Crystal & Space group & Case & observed & Functional & Remark & Result \\
\hline
Ba$_6$Te$_3$SeS$_2$ & C2/m & V$_\text{Te}$ defect, Wyck. 2a, frac. coords. 0 0 0, most defect-favoring growth limit & - & r2SCAN+rVV10 with HSE06 band edges & further charges may be stable & defect formation energy E^f for a mid-gap Fermi level -0.93 eV \\
CaCrP$_2$O$_8$ & C2/m & - & - & r2SCAN+U & - & m(Cr) 1.79 μ_B \\
chalcopyrite AlGaN$_2$ & - & V$_\text{N}$ defect & - & r2SCAN with HSE06 band edges & - & ZPL for capture of a valence-band hole (initial charge state 0) 3.48 eV; Franck–Condon shift for hole capture at charge 0 0.73 eV; average phonon energy ⟨ħω⟩ for hole trapping at a defect of charge 0 59 meV; lower-bound Huang-Rhys factor for capture of a hole by the defect with charge 0 12.4; classical barrier for nonradiative hole capture in charge state 0 2.56 eV; E$_{em}$ (radiative h⁺ capture, initial charge 0) 2.74 eV \\
Y$_{0.5}$Pr$_{0.5}$VO$_3$ & Pnma & disordered solid solution & - & r2SCAN+U & - & mixing energy 11.5 meV atom⁻¹; mixing enthalpy interaction parameter 0.229 eV per shared site; non-4f contribution to the net spin moment 0.40 μ_B/atom; crystal density 6.07 g/cm^3; departure of the cell volume from Vegard's law (positive if larger) 0.1 % \\
(001) Co$_6$FeMn surface & Amm2 & FeCo$_3$-terminated, with MnCo$_3$ beneath & - & DFT (r2SCAN) & - & work function φ 4.87 eV \\
TiSi$_2$O$_6$ & C2/c & Cl$_\text{O}$ defect, Wyckoff position 8f (0.14, 0.24, 0.22), at the chemical potential limit most favorable to the defect & - & r2SCAN with HSE06 band edges & further charges may be stable & defect formation energy E^f for a mid-gap Fermi level 0.26 eV \\
SnTe$_3$O$_8$ & Ia-3 & Cl$_\text{O}$ defect, Wyckoff position 48e at (0.07, 0.14, 0.6) & - & hybrid DFT (HSE06) & - & (-/+) level relative to the valence band maximum 3.27 eV; (-/+) level's depth below the conduction band minimum 1.39 eV \\
Ir$_2$SrBa$_3$O$_9$ & C2/c & V$_\text{Ba}^{0}$ defect, Wyckoff position 8f (0.01, 0.33, 0.59), in the Ba-rich limit & - & DFT (r2SCAN) & - & ΔE$_f$ without atomic relaxation 7.76 eV \\
Ga$_2$Ag$_2$TeS$_3$ & C2 & F$_\text{Te}$ defect & - & r2SCAN with HSE06 band edges & - & (-/+) level relative to the valence band maximum 1.44 eV; (-/+) level's depth below the conduction band minimum 0.48 eV \\
AuOF & R-3 & S$_\text{O}$ defect & - & r2SCAN with HSE06 band edges & - & unpaired electron count at charge +1 1; unpaired electron count at charge 0 0.00 \\
Ag2InGaTe4 & I-4 & Ag vacancy, site 2a at 0 0 0 & - & r2SCAN+rVV10 with HSE06 band edges & - & (-/0) level relative to the valence band maximum 0.04 eV; (-/0) level's depth below the conduction band minimum 1.09 eV \\
ZnTiB$_2$O$_6$ & P2$_1$/c & Co$_\text{Zn}$ defect & - & r2SCAN with HSE06 band edges & further charges may be stable; Its formation energy is below zero at every Fermi level, so either the crystal takes up this defect in bulk, or a competing phase that would limit it isn't listed & unpaired electron count at charge +2 1; unpaired electron count at charge 0 3 \\
RbNa2BO3 & Pmmn & N on O's site, site 4f at 0.54 0.25 0.66 & - & r2SCAN with HSE06 band edges & further charges may be stable & unpaired electron count at charge 0 1; unpaired electron count at charge -1 0.00 \\
SrAlNbO5 & C2/c & (110) surface, ending in Al over O, from the bulk band edges & - & DFT (r2SCAN) & - & electron affinity 4.98 eV \\
(110) TiHfO$_4$ surface & Cmmm & O-terminated, with Ti beneath, from the bulk band edges & - & DFT (r2SCAN) & - & ionization potential 7.75 eV \\
In$_2$Li$_2$SiSe$_6$ & Cc & Al$_\text{Si}$ defect & - & hybrid DFT (HSE06) & - & (-/+) level relative to the valence band maximum 0.68 eV; (-/+) level's depth below the conduction band minimum 1.77 eV \\
SbS$_2$ & C2/m & - & - & r2SCAN+rVV10 & - & layer exfoliation energy 22.1 meV Å⁻²; E$_{exfoliation}$ 110 meV atom⁻¹; monolayer ionization energy 5.57 eV \\
Cu2InAlSe4 & I-4 & (101) surface, ending in Cu over Se, from the bulk band edges & - & hybrid DFT (HSE06) & - & ionization potential 5.79 eV \\
Ta$_2$O$_{4.833}$Se$_{0.167}$ & C2/c & disordered solid solution & - & DFT (r2SCAN) & - & atomic volume 12.4 Å³ per atom \\
wollastonite (CaSiO$_3$) & P-1 & Cl$_\text{O}$ defect, Wyckoff position 2i (0.24, 0.63, 0.52) & - & r2SCAN with HSE06 band edges & - & (-/+) level relative to the valence band maximum 4.91 eV; (-/+) level's depth below the conduction band minimum 1.75 eV \\
Mn$_4$Si$_7$ & P-4c2 & - & volume 12.12 Å³/atom (diffraction) & DFT (r2SCAN) & - & atomic volume 11.7 Å³ per atom \\
(001) Ni$_4$U$_3$Si$_4$ surface & Immm & U-terminated, with Si beneath & - & DFT (r2SCAN) & - & work function φ 2.53 eV \\
Ta5S8 & P63/mmc & (10-10) surface, ending in half a plane of Ta over 2 S & - & DFT (r2SCAN) & - & on-site magnetic moment μ of the outermost Ta atoms 0.12 μ_B \\
(010) Al$_3$CoV$_{12}$ surface & Pmmm & V-terminated, with V$_4$CoAl beneath & - & DFT (r2SCAN) & - & work function φ 4.17 eV \\